{"formula": "K4Au2O", "sg": "I4/mmm", "case": "element: K", "xc": "PBEsol, harmonic", "lowest ω_opt(Γ) (PBEsol, negative if imaginary) [cm-1]": 29, "highest zone-centre vibrational frequency in PBEsol neglecting LO–TO splitting [cm-1]": 265, "lowest cell-doubling zone-boundary phonon frequency from PBEsol (imaginary frequencies given as negative) [cm-1]": 11, "GGA-PBEsol frequency of the leading phonon instability (negative, 0 if absent) [cm-1]": 0, "highest phonon frequency calculated with PBEsol [cm-1]": 308, "PBEsol mean phonon frequency ⟨ω⟩ [cm-1]": 105}
{"formula": "orthorhombic CsCuS", "sg": "Cmcm", "case": "element: Cu", "xc": "PBEsol, harmonic", "lowest ω_opt(Γ) (PBEsol, negative if imaginary) [cm-1]": 33, "highest zone-centre vibrational frequency in PBEsol neglecting LO–TO splitting [cm-1]": 431, "lowest cell-doubling zone-boundary phonon frequency from PBEsol (imaginary frequencies given as negative) [cm-1]": 17, "GGA-PBEsol frequency of the leading phonon instability (negative, 0 if absent) [cm-1]": 0, "highest phonon frequency calculated with PBEsol [cm-1]": 441, "PBEsol mean phonon frequency ⟨ω⟩ [cm-1]": 138}
{"formula": "Ba3BiN", "sg": "Pm-3m", "case": "element: Ba", "xc": "PBEsol, harmonic", "lowest ω_opt(Γ) (PBEsol, negative if imaginary) [cm-1]": -183, "highest zone-centre vibrational frequency in PBEsol neglecting LO–TO splitting [cm-1]": 108, "lowest cell-doubling zone-boundary phonon frequency from PBEsol (imaginary frequencies given as negative) [cm-1]": -93, "GGA-PBEsol frequency of the leading phonon instability (negative, 0 if absent) [cm-1]": -183, "highest phonon frequency calculated with PBEsol [cm-1]": 329}
{"formula": "Ba4AsNTe", "sg": "I4mm", "case": "element: Ba", "xc": "PBEsol, harmonic", "lowest ω_opt(Γ) (PBEsol, negative if imaginary) [cm-1]": -23, "highest zone-centre vibrational frequency in PBEsol neglecting LO–TO splitting [cm-1]": 372, "lowest cell-doubling zone-boundary phonon frequency from PBEsol (imaginary frequencies given as negative) [cm-1]": -22, "GGA-PBEsol frequency of the leading phonon instability (negative, 0 if absent) [cm-1]": -23, "highest phonon frequency calculated with PBEsol [cm-1]": 397}
{"formula": "orthorhombic InS", "sg": "Pnnm", "case": "element: In", "xc": "PBEsol, harmonic", "lowest ω_opt(Γ) (PBEsol, negative if imaginary) [cm-1]": 41, "highest zone-centre vibrational frequency in PBEsol neglecting LO–TO splitting [cm-1]": 318, "lowest cell-doubling zone-boundary phonon frequency from PBEsol (imaginary frequencies given as negative) [cm-1]": 29, "GGA-PBEsol frequency of the leading phonon instability (negative, 0 if absent) [cm-1]": 0, "highest phonon frequency calculated with PBEsol [cm-1]": 318, "PBEsol mean phonon frequency ⟨ω⟩ [cm-1]": 170, "measured": "highest zone-centre phonon = 317.6 cm⁻¹ (single crystal, 300 K, Raman scattering)"}
{"formula": "rhombohedral AgBiTe2", "sg": "R-3m", "case": "element: Ag", "xc": "PBEsol, harmonic", "lowest ω_opt(Γ) (PBEsol, negative if imaginary) [cm-1]": 62, "highest zone-centre vibrational frequency in PBEsol neglecting LO–TO splitting [cm-1]": 117, "lowest cell-doubling zone-boundary phonon frequency from PBEsol (imaginary frequencies given as negative) [cm-1]": -20, "GGA-PBEsol frequency of the leading phonon instability (negative, 0 if absent) [cm-1]": -20, "highest phonon frequency calculated with PBEsol [cm-1]": 132}
{"formula": "rhombohedral I2InK", "sg": "R-3m", "case": "element: K", "xc": "PBEsol, harmonic", "lowest ω_opt(Γ) (PBEsol, negative if imaginary) [cm-1]": 49, "highest zone-centre vibrational frequency in PBEsol neglecting LO–TO splitting [cm-1]": 112, "lowest cell-doubling zone-boundary phonon frequency from PBEsol (imaginary frequencies given as negative) [cm-1]": 20, "GGA-PBEsol frequency of the leading phonon instability (negative, 0 if absent) [cm-1]": 0, "highest phonon frequency calculated with PBEsol [cm-1]": 133, "PBEsol mean phonon frequency ⟨ω⟩ [cm-1]": 62}
{"formula": "CsSrHTe", "sg": "P-6m2", "case": "element: Sr", "xc": "PBEsol, harmonic", "lowest ω_opt(Γ) (PBEsol, negative if imaginary) [cm-1]": 50, "highest zone-centre vibrational frequency in PBEsol neglecting LO–TO splitting [cm-1]": 764, "lowest cell-doubling zone-boundary phonon frequency from PBEsol (imaginary frequencies given as negative) [cm-1]": 31, "GGA-PBEsol frequency of the leading phonon instability (negative, 0 if absent) [cm-1]": 0, "highest phonon frequency calculated with PBEsol [cm-1]": 965, "PBEsol mean phonon frequency ⟨ω⟩ [cm-1]": 214}
{"formula": "orthorhombic K2NaSb", "sg": "Cmcm", "case": "element: Na", "xc": "PBEsol, harmonic", "lowest ω_opt(Γ) (PBEsol, negative if imaginary) [cm-1]": 39, "highest zone-centre vibrational frequency in PBEsol neglecting LO–TO splitting [cm-1]": 239, "lowest cell-doubling zone-boundary phonon frequency from PBEsol (imaginary frequencies given as negative) [cm-1]": 34, "GGA-PBEsol frequency of the leading phonon instability (negative, 0 if absent) [cm-1]": 0, "highest phonon frequency calculated with PBEsol [cm-1]": 242, "PBEsol mean phonon frequency ⟨ω⟩ [cm-1]": 93}
{"formula": "hexagonal CuRbSe", "sg": "P63/mmc", "case": "element: Cu", "xc": "PBEsol, harmonic", "lowest ω_opt(Γ) (PBEsol, negative if imaginary) [cm-1]": 48, "highest zone-centre vibrational frequency in PBEsol neglecting LO–TO splitting [cm-1]": 193, "lowest cell-doubling zone-boundary phonon frequency from PBEsol (imaginary frequencies given as negative) [cm-1]": 29, "GGA-PBEsol frequency of the leading phonon instability (negative, 0 if absent) [cm-1]": 0, "highest phonon frequency calculated with PBEsol [cm-1]": 218, "PBEsol mean phonon frequency ⟨ω⟩ [cm-1]": 113}
{"formula": "trigonal Cu3RbSe2", "sg": "P-3m1", "case": "element: Cu", "xc": "PBEsol, harmonic", "lowest ω_opt(Γ) (PBEsol, negative if imaginary) [cm-1]": 63, "highest zone-centre vibrational frequency in PBEsol neglecting LO–TO splitting [cm-1]": 343, "lowest cell-doubling zone-boundary phonon frequency from PBEsol (imaginary frequencies given as negative) [cm-1]": 22, "GGA-PBEsol frequency of the leading phonon instability (negative, 0 if absent) [cm-1]": 0, "highest phonon frequency calculated with PBEsol [cm-1]": 346, "PBEsol mean phonon frequency ⟨ω⟩ [cm-1]": 129}
{"formula": "tetragonal B2BaSe4", "sg": "I4/m", "case": "element: Ba", "xc": "PBEsol, harmonic", "lowest ω_opt(Γ) (PBEsol, negative if imaginary) [cm-1]": -54, "highest zone-centre vibrational frequency in PBEsol neglecting LO–TO splitting [cm-1]": 689, "lowest cell-doubling zone-boundary phonon frequency from PBEsol (imaginary frequencies given as negative) [cm-1]": -47, "GGA-PBEsol frequency of the leading phonon instability (negative, 0 if absent) [cm-1]": -54, "highest phonon frequency calculated with PBEsol [cm-1]": 701}